First-principles data

When In4 N8 Sc3 Y1 (space group P3m1) (-3% biaxial strain in the (11-20) plane) is calculated with r2SCAN, the atomic volume is 15.0 Å³ per atom. We ran rev-vdW-DF2 on MoReTe4 (space group Cm) and found that its atomic volume is 25.8 Å³ per atom. We ran MACE-MPA-0 (machine-learned potential) on cubic PbZrO<sub>3</sub> (started as Pm-3m) and found that its atomic volume is 14.9 Å³ per atom. Measurements on PbZrO3 (Pbam) find a volume of 14.25 Å³/atom (300 K, diffraction). We ran SevenNet-0 (machine-learned potential) on O6 Ti1 Zr2 (space group Immm) and found that its atomic volume is 10.7 Å³ per atom. We ran SevenNet-l3i5 (machine-learned potential) on C3 In1 Nb4 (space group P6<sub>3</sub>/mmc) and found that its atomic volume is 13.6 Å³ per atom. We ran r2SCAN on ordered Al<sub>0.75</sub>In<sub>0.25</sub>As (space group P-43m) (-1% uniaxial strain along [110]) and found that its atomic volume is 24.0 Å³ per atom. We ran r2SCAN+rVV10 on B1 N1 (space group P-6m2) (+2% biaxial strain in the (0001) plane) and found that its atomic volume is 9.1 Å³ per atom. When unstrained B1 N1 (F-43m) is measured, the volume is 5.91 Å³/atom (diffraction). We ran PET-OMat-S (machine-learned potential) on Ge1 Pt3 Si2 Ti3 (space group P-62m) and found that its atomic volume is 15.4 Å³ per atom. We ran r2SCAN on CaSr4 (space group R-3m) and found that its atomic volume is 54.0 Å³ per atom. We ran SevenNet-l3i5 (machine-learned potential) on Si1 Zr1 (space group Fm-3m) and found that its atomic volume is 19.9 Å³ per atom. Experiment gives Si1 Zr1 (Cmcm) a volume of 17.49 Å³/atom (diffraction). When In1 S2 Ta1 (space group P-6m2) is calculated with PBE, the atomic volume is 21.7 Å³ per atom. When rock-salt HfN is calculated with r2SCAN, the atomic volume is 11.5 Å³ per atom. As measured, it has a volume of 11.53 Å³/atom (diffraction). We ran SevenNet-0 (machine-learned potential) on O2 Zr1 (space group Pca2<sub>1</sub>) and found that its atomic volume is 11.8 Å³ per atom. Experimentally, O2 Zr1 (Pca21) has a volume of 11.28 Å³/atom (diffraction). We ran PBE+D3(BJ) on Ag1 Cl4 In1 (space group C2/m) (-1.5% biaxial strain in the (100) plane) and found that its atomic volume is 24.6 Å³ per atom. When Fe2 Mn1 Ni3 Pd2 (space group Pmm2) is calculated with PBE (remark: not the ground state), the atomic volume is 12.8 Å³ per atom. We ran PBEsol on zinc-blende ZnS (space group F-43m) (+0.8% uniaxial strain along [001]) and found that its atomic volume is 19.2 Å³ per atom. As measured, unstrained ZnS (F-43m) has a volume of 19.09 Å³/atom (diffraction).